Simulation summary

AlNdGe2O7 (P2_1/c) was studied in HSE06 (remark: 4f levels left out), where its calculated band gap equals 5.4 eV.

C6H12Cl6N8O2P6 (P-1) was studied in r2SCAN+rVV10, where its calculated band gap equals 4.5 eV.

Within HSE06, RbHgBrCl2 (Cmcm) is found to have a calculated band gap of 2.9 eV.

OsEuGeSi (P2_1/m) was studied in HSE06, where its calculated band gap equals 0.0 eV.

Within r2SCAN, SnNi3 (Pmmn) is found to have a calculated band gap of 0.0 eV. When SnNi3 (P63/mmc) is measured, the band gap is 0 eV (metallic, no gap).

Within HSE06, Y2Ge2O7 (C2/m) is found to have a calculated band gap of 5.9 eV.

Within r2SCAN+rVV10, C8H7NO3 (Pc) is found to have a calculated band gap of 3.3 eV.

Within HSE06, CH7N3O4S (P2_1/c) is found to have a calculated band gap of 7.2 eV.

Within HSE06, Nb9Co2S6 (P-62m) is found to have a calculated band gap of 0.0 eV.

FeTm2C4 (Ibam) was studied in r2SCAN (remark: 4f levels left out), where its calculated band gap equals 0.0 eV.

Within HSE06, C10H16N4O8P2 (P-1) is found to have a calculated band gap of 2.9 eV.

Rb2FrF3 (Immm) was studied in r2SCAN, where its calculated band gap equals 5.6 eV.